First-principles data

[TASK] chalcopyrite CdSiAs2 (space group I-42d), -1% uniaxial strain along [001]: theoretical bandgap = 1.76 eV; vs experimental value: unstrained CdSiAs2 (chalcopyrite, I-42d): band gap 1.55 eV
[DFT (PBEsol)] Li2CaPH (space group Cmcm, orthorhombic), constrained to the Li2SrPH lattice: theoretical bandgap = 1.12 eV
[HSE06+D3(BJ)] C7H9NO2S (space group P1, triclinic), +1.5% equibiaxial strain in (100): theoretical bandgap = 5.13 eV
[DFT (PBEsol)] Lu2Mo2C3 (space group C2/m): theoretical bandgap = 0.00 eV
[HSE12s] Mo4TaN4 (space group I4/m, tetragonal): theoretical bandgap = 0.00 eV
[HSE06 hybrid DFT] PtAl4Ge (space group P4/mmm, tetragonal): theoretical bandgap = 0.00 eV
[HSE06 hybrid DFT] Y4SnPTe2 (space group Imma): theoretical bandgap = 0.00 eV
[DFT (PBEsol)] LaSi2 (space group I41/amd), on the lattice of YSi2: theoretical bandgap = 0.00 eV; vs experimental value: unstrained LaSi2 (tetragonal, I41/amd): band gap 0 eV (a metal, no gap)
[M05] Ge4Si5C3 (space group Pm, monoclinic), at 12 GPa: theoretical bandgap = 0.55 eV
[HSE06 hybrid DFT] La2MnCo3P4 (space group P-4m2, tetragonal): theoretical bandgap = 0.00 eV
[rev-vdW-DF2] HCl (space group Pnma): theoretical bandgap = 5.63 eV
[DD-r2SCANH] CsCdInCl6 (space group P312, trigonal): theoretical bandgap = 7.07 eV
[HSE06 hybrid DFT] ordered GaP0.5As0.5 (space group P-3m1, trigonal): theoretical bandgap = 0.00 eV; vs experimental value: GaP0.5As0.5 (alloy, F-43m): band gap 2.0 eV (300 K)
[HSE06 hybrid DFT] ScPtAuCu (space group Pmmm, orthorhombic), +0.75% equibiaxial strain in (001): theoretical bandgap = 0.00 eV
[MS2] SrPtGa2Ge (space group I4mm, tetragonal), at 10 GPa: theoretical bandgap = 0.00 eV
[MN15-L] PdCu2Si (space group Amm2, orthorhombic): theoretical bandgap = 0.00 eV
[HSE12] TiPt3Se6Te2 (space group P3m1, trigonal): theoretical bandgap = 0.00 eV
[DFT (PBEsol)] MgHf3N4 (space group I4/mmm, tetragonal), under uniaxial strain of +0.75% in the [001] direction: theoretical bandgap = 0.00 eV
[DFT-LDA] hcp Ar (space group P63/mmc): theoretical bandgap = 8.39 eV; vs experimental value: Ar (solid): band gap 14.2 eV (direct)
[HSE06 hybrid DFT] TiAu4 (space group I4/m, tetragonal), under uniaxial strain of +1.5% in the [100] direction: theoretical bandgap = 0.00 eV
[N12] V3Zn2 (space group I4/mmm, tetragonal), under uniaxial strain of +0.5% in the [110] direction: theoretical bandgap = 0.00 eV
[sX-LDA] ZnGa2GeO6 (space group R3, rhombohedral), constrained to the ZnIn2GeO6 lattice: theoretical bandgap = 3.37 eV
[HSE06 hybrid DFT] Al2PoTe2 (space group Imm2): theoretical bandgap = 1.23 eV
[PBE0] Cs2La2TeSe3 (space group P3m1, trigonal), +2% equibiaxial strain in (11-20): theoretical bandgap = 2.95 eV